Computed values

compound & symmetry & system & observed & functional & remark & mean atomic volume [Å^3/atom] \\
\hline
MnPtNi$_2$ & P4/mmm & - & - & DFT (LDA) & - & 11.7 \\
Mn$_2$FeSn & P4/mmm & - & - & DFT-r2SCAN & doubtful & 15.6 \\
KLiTlSb & R3m & - & - & PET-OMAD-S (machine-learned potential) & - & 31.2 \\
HfSn$_2$SiO$_8$ & Immm & - & - & DFT-PBEsol & - & 11.2 \\
Ca$_4$Cu$_8$GaGeAs$_6$ & I$\bar{4}$2m & - & - & DFT-PBEsol & - & 17.0 \\
VGa$_4$ & Im$\bar{3}$m & - & - & MACE-MPA-0 (machine-learned potential) & - & 19.1 \\
BaSeBr & Immm & - & - & MS1 & - & 37.9 \\
InAl$_5$As$_3$Bi$_3$ & P3m1 & - & - & DFT-HSE06 & - & 28.1 \\
CN$_2$OSe$_2$ & P2$_1$2$_1$2$_1$ & at p = 1 GPa & - & r²SCAN+D3(BJ) & - & 17.1 \\
Fe$_{10}$CoPd & C2/m & uniaxial strain ∥ [010]: -1% & - & DFT-r2SCAN & - & 12.0 \\
BaMg$_2$Si$_2$O$_7$ & C2/c & - & volume 13.19 Å³/atom (diffraction) & rigid-ion Morse (force field) & - & 13.3 \\
Pd$_6$NiAg & P4/mmm & uniaxial strain ∥ [001]: +0.5% & - & EAM (force field) & - & 14.6 \\
Pd2AuSn & P4/mmm & - & - & TM & - & 16.5 \\
CaCu$_2$O$_3$ & Pmmn & uniaxial strain ∥ [100]: -3% & - & HISS & - & 12.0 \\
HgAl$_2$Po$_4$ & I$\bar{4}$ & (001)-plane biaxial strain: +2% & - & DFT-PBEsol & - & 34.9 \\
USb & P6$_3$/mmc & starting prototype: wurtzite & USb (Fm-3m): volume 29.45 Å³/atom (diffraction) & DFT-r2SCAN & - & 39.6 \\